Computed values

SnGeS3 in P21/c, no. 14
functional: MS2
theoretical VBM–CBM gap: 1.88 eV
measured: band gap = 2.23 eV

chalcopyrite ZnSnP2 in I-42d, no. 122
functional: SCAN
theoretical VBM–CBM gap: 1.16 eV
measured: band gap = 1.66 eV (298 K, direct)

LiSrAl3N4 in P-1, no. 2, single point on the r2SCAN geometry
functional: an optimally tuned hybrid with spin-orbit coupling
theoretical VBM–CBM gap: 4.68 eV
measured: band gap = 4.7 eV

Cr2SiO4 in Fddd, no. 70
functional: DFT (r2SCAN)
theoretical VBM–CBM gap: 2.42 eV

spinel HgIn2S4, single point on the r2SCAN geometry
functional: LC-ωPBE
theoretical VBM–CBM gap: 6.20 eV
measured: band gap = 2.0 eV (spinel)

LiGaS2 in Pna21, no. 33, single point on the r2SCAN geometry
functional: G0W0@PBE
theoretical VBM–CBM gap: 4.60 eV
measured: band gap = 3.93 eV (300 K, optical absorption)

BaAg2SnS4 in I222, no. 23
functional: hybrid DFT (HSE06)
theoretical VBM–CBM gap: 1.43 eV
measured: band gap = 1.77 eV (orthorhombic, single crystal)

Cs3Sb2I9 in P-3m1
functional: HSE06+D3
theoretical VBM–CBM gap: 1.76 eV
measured: band gap = 2.05 eV (layered perovskite)